First-principles data

Ba4MoMn3O12 in Im-3m, cubic by PBE+U → net moment 0.55 μB per atom
Tl3BiSe3 in R3m, rhombohedral by HSE06@PBE → theoretical band gap 1.44 eV
MgI2 in R-3m, rhombohedral by vdW-DF → volume 36.8 Å³ per atom [lab value: MgI2 (P-3m1): volume 34.18 Å³/atom (150 K, diffraction)]
ordered SrHf0.5Ti0.5O3 in P4/mmm, tetragonal by PBEsol → volume 12.8 Å³ per atom
YScInN3 in I4mm by GLLB-SC → hole mass (harmonic mean over directions) 0.560 m_e
SbNbC2, 2D slab, +2.4% uniaxial strain in its plane, at right angles to a shortest lattice vector, other dimensions held by PBE+SOC → theoretical band gap 0.71 eV
ordered RuGe0.75Si0.25 in R3, rhombohedral, -1% biaxial strain in the (0001) plane by PBE → strain normal to the (0001) plane 0.612 %
Rb2AgBiCl6 in Fm-3m, cubic by TPSS → hole mass (harmonic mean over directions) 0.445 m_e
Mo4Ag in Fmmm, orthorhombic, +3% uniaxial strain along [010] by optB88-vdW → theoretical band gap 0.00 eV
MgGeO3 in Cm, monoclinic by HSE06@PBE → theoretical band gap 1.73 eV [lab value: MgGeO3 (Pbca): optical gap 5.68 eV (polycrystal, 295 K, diffuse reflectance)]
In2PI in P-6m2, at 2 GPa by rev-vdW-DF2 → lattice constant a 4.124 Å, lattice constant c 18.39 Å, density 4.751 g/cm³, mean distance to the nearest neighbour 2.788 Å, shortest distance from I to its first shell of neighbours 3.102 Å, longest distance from I to its first shell of neighbours 3.102 Å
H4MnO2Cl2 in C2/m, monoclinic by PBE+U (remark: not the ground state) → largest spin moment on one atom 4.170 μB
SnO2 in P6_222, hexagonal by r2SCAN+D3(BJ) → theoretical smallest direct gap 2.394 eV [lab value: SnO2 (P42/mnm): band gap 3.6 eV (bulk)]
NbWC2 in R-3m, rhombohedral by LAK → density of states within about 0.2 eV of the Fermi level 0.393 states/eV per atom, mean Fermi velocity 7.416 10⁵ m/s
Ge2PbC3 in P3m1, trigonal by MACE-MPA-0 (machine-learned potential) (remark: doubtful: it relaxed to a cell whose proportions differ from the given one's by over 8%) → lowest optical phonon at the zone centre (negative if imaginary) 56.77 cm⁻¹
CuCd in Pm-3m, cubic by PBEsol → volume 15.3 Å³ per atom
Fe2PtPd3Ni2 in Amm2, orthorhombic by PET-OMat-S (machine-learned potential) → lowest optical phonon at the zone centre (negative if imaginary) 79.04 cm⁻¹
TiBiFe2O6 in R3, rhombohedral, -3% biaxial strain in the (11-20) plane by CHGNet 0.3.0 (machine-learned potential) → energy relative to the unstrained cell 10.31 meV/atom, mean in-plane stress, positive in tension -4.481 GPa
ordered CoNiSi0.5Ge1.5 in Pm, monoclinic, +0.8% biaxial strain in the (001) plane by LDA → volume 12.3 Å³ per atom
Au3CuSn4 in Pmma, +2% uniaxial strain along [001] by PBEsol → longest distance from Cu to its first shell of neighbours 2.728 Å
marcasite-type RuAs2 in Pnnm by GW (G0W0 from PBE) → theoretical band gap 0.81 eV [lab value: optical gap 0.8 eV (powder, 295 K, approximate, diffuse reflectance)]
ordered Sn0.5Ge0.25Si0.25O2 in Pm, monoclinic, +3% biaxial strain in the (001) plane, other dimensions held by PBEsol → mean distance to the nearest neighbour 1.930 Å, shortest distance from Si to its first shell of neighbours 1.781 Å, longest distance from Si to its first shell of neighbours 1.959 Å
ordered HgSe0.25Te0.75 in R3m, rhombohedral, +1% uniaxial strain along [0001] by PBE → mean transverse strain -0.270 %
BN in P-6m2, hexagonal, +1% uniaxial strain along [11-20] by r²SCAN → theoretical smallest direct gap 5.093 eV [lab value: BN (hexagonal (layered), P63/mmc): smallest direct gap 6.42 eV (film, 300 K, photocurrent excitation spectroscopy)]
Cs2Zn3ZrF12 in R-3m, rhombohedral, +3.6% biaxial strain in the (0001) plane, other dimensions held by r²SCAN → mean distance to the nearest neighbour 2.153 Å
Cd3SSeTe in P3m1, trigonal, +1.5% biaxial strain in the (0001) plane by PBEsol → lowest optical phonon at the zone centre (negative if imaginary) 28.43 cm⁻¹
ordered Na0.5Li0.5H in P4/mmm, tetragonal, +1% biaxial strain in the (001) plane by HSEsol → theoretical smallest direct gap 4.841 eV
Pt2AgZn in Pmmm, orthorhombic, +2% biaxial strain in the (100) plane by PBEsol (remark: without LO-TO splitting) → top optical phonon 189 cm⁻¹
NaNbO3 in Pm-3m, cubic by r²SCAN (remark: doubtful) → mean electron mass 0.42 electron masses
ordered Na0.5Li0.5CuTe in P-3m1, trigonal by PBE → volume 21.5 Å³ per atom
TaOS in Cmmm, at 8 GPa by PBE → volume 15.0 Å³ per atom
Ag3AsSe3 in R3c, rhombohedral by PBEsol → hole mass (harmonic mean over directions) 0.344 m_e